DFT-PBEsol predicts that monoclinic CrMo2Sc [No. 10] (+2% biaxial strain parallel to (100)) has an a of 2.693 Å, a unit cell dimension b of 4.394 Å, a cell length c of 5.319 Å, a mass per unit volume of 7.747 g/cc, a mean nearest-neighbor separation of 2.672 Å and a minimum distance from Cr to its nearest neighbors of 2.664 Å.

MACE-MPA-0 (machine-learned potential) gives tetragonal Pt3Ir3Ti2B2 [No. 99] a softest optical mode frequency at q = 0 (negative if unstable) of -66.89 cm^-1.

PET-OMAD-S (machine-learned potential) gives trigonal Mo3Ti2HfN6 [No. 156] (-0.8% biaxial strain parallel to (0001)) a ΔE vs. the undeformed cell of 1.987 meV atom⁻¹ and a ⟨σ_∥⟩ (tension positive) of -4.070 GPa.

DFT-PBEsol gives Zn2SeTe [R3m] a mean atomic volume of 25.2 Å^3/atom.

B3LYP predicts that tetragonal SnTiPb2O6 [No. 123] has a theoretical E_g of 3.40 eV.

DFT-PBEsol gives NbCo2 [P-3m1] (on the lattice of VCo2) a magnetic moment of 0.60 μB/atom.

DFT (LDA) predicts that rhombohedral CdCs2SeSO6 [No. 160] (under 1.5 GPa pressure) has a mean atomic volume of 16.8 Å^3/atom.

PET-OMAD-S (machine-learned potential) predicts that hexagonal Cd3B2Pb3C2 [No. 187] (under 12 GPa pressure) has a mean atomic volume of 16.9 Å^3/atom.

PBE+U predicts that tetragonal V2HgAg2O7 [No. 113] has a magnetic moment of 0.00 μB/atom.

r2SCAN+rVV10 predicts that W4SeS7 [Cm] (-3% biaxial strain in the (100) plane) (remark: doubtful) has an average electron effective mass of 0.45 m0.

DFT-PBEsol predicts that WNbO4 [Cmmm] has a maximum distance from O to its first-shell neighbors of 2.062 Å.

PET-OMat-S (machine-learned potential) gives Pb3SnC2 [P-3m1] (remark: doubtful: it relaxed to a cell whose proportions differ from the given one's by over 8%) a softest optical mode frequency at q = 0 (negative if unstable) of -25.84 cm^-1.

DFT-PBEsol predicts that triclinic Li4H4SeSO10 [No. 1] (-1% uniaxial deformation along [100]) has a mean atomic volume of 10.6 Å^3/atom.

DFT-PBEsol gives monoclinic Zn4Ca7BaS12 [No. 6] a mean atomic volume of 21.5 Å^3/atom.

In the lab, CoPt (P4/mmm) at ambient pressure shows a net moment of 1.2 μB/atom. DFT (LDA) predicts that Bh CoPt [P-6m2] (at 8 GPa) has a magnetic moment of 1.08 μB/atom.

DFT-PBE predicts that Cu3Au-type Ag3Au has a theoretical E_g of 0.00 eV.